Simulation summary

Sn₆MgZnO₈, two-dimensional (2D) nanosheet
functional: r2SCAN
calculated E_gap: 2.97 eV

PtPdSe₂S₂ (No. 4)
functional: HSE06
calculated E_gap: 1.00 eV

Pd2HgNiO4 (C2/m)
functional: WC
calculated E_gap: 0.00 eV

stannite-type Cu₂HgSiTe₄
functional: PBEsol+D3
remark: doubtful: the gap is so narrow that the bands may be crossed or inverted
calculated E_gap: 0.07 eV

ZrTiMo₄N₆ (No. 164)
functional: PBEsol
calculated E_gap: 0.00 eV

niobia (No. 65)
functional: HSE06@PBE
calculated E_gap: 3.40 eV
observed: Nb2O5 (amorphous): band gap = 3.4 eV

ordered Cd₀.₅Zn₀.₅Se (No. 156)
functional: PBEsol
calculated E_gap: 0.63 eV
observed: Cd0.5Zn0.5Se (alloy, F-43m): band gap = 2.1 eV (experimental value quoted from Adachi's 2009 compilation)

AgH₄GaO₄ (No. 10), at p = 3 GPa
functional: LDA
calculated E_gap: 0.91 eV

Mg₂TlAlCl₈ (No. 65), at p = 1 GPa
functional: HSE06@PBE
calculated E_gap: 2.82 eV

GeBi₃SbTe₇ (No. 156), at p = 2 GPa
functional: HSE06
remark: doubtful: the step to a band edge, which was taken from another method's bands, may not hold here
calculated E_gap: 0.48 eV

ReSSe (No. 186), at p = 1 GPa
functional: LDA
calculated E_gap: 0.00 eV
observed: ReSSe (alloy, P-1) at ambient pressure: optical gap = 1.39 eV (exciton peak in optical absorption)

CdGeI₄, two-dimensional (2D) nanosheet
functional: HSE06
calculated E_gap: 2.81 eV